crystal & space group & case & functional & remark & top optical phonon [cm⁻¹] & lab value \\
\hline
FeCo$_4$ & #166 & fixed IrCo$_4$ cell & PET-OMat-S (machine-learned potential) & without LO-TO splitting & 242 & - \\
RbSrCO$_3$F & #187 & - & r²SCAN & without LO-TO splitting & 1445 & - \\
MnPd$_5$ & #189 & - & r²SCAN & not the ground state; without LO-TO splitting & 214 & - \\
K$_3$Ta$_2$NbO$_9$ & #164 & - & MACE-MPA-0 (machine-learned potential) & without LO-TO splitting & 857 & - \\
tetragonal SiS$_2$ & - & - & PET-OMAD-S (machine-learned potential) & without LO-TO splitting & 538 & SiS2 (bulk chain structure of edge-sharing tetrahedra, Ibam): highest zone-centre phonon = 630 cm⁻¹ (Raman) \\
BeHg$_2$S$_3$ & #44 & - & GGA-PBEsol & without LO-TO splitting & 543 & - \\
Ag$_2$AlAsS$_4$ & #1 & +1.6% (001) biaxial strain & GGA-PBEsol & without LO-TO splitting & 461 & - \\
ScIrGa$_2$ & #63 & - & r²SCAN & without LO-TO splitting & 232 & - \\
Ag2TeF6 & R-3 & - & r2SCAN+D3(BJ) & without LO-TO splitting & 483 & - \\
W$_3$MoS$_4$O$_4$ & #6 & [100] axis strained uniaxially by -1% & r2SCAN+D3(BJ) & without LO-TO splitting & 649 & - \\
MgTaIrZn & #216 & - & HSE06 & without LO-TO splitting & 312 & - \\
In$_5$As$_4$Sb & #160 & [11$\bar{2}$0] axis strained uniaxially by -1.5% & r²SCAN & without LO-TO splitting & 224 & - \\